filled skutterudite PrFe4P12 was studied in revTPSS (remark: 4f moments left out), where its spin moment of Fe equals 0.00 μB.

B35 iron germanide was studied in HSE06, where its spin moment of Fe equals 2.94 μB. Measurements on FeGe (P6/mmm) find an ordered moment of 1.6 μB (single crystal, for Fe, 4.2 K, single-crystal neutron diffraction).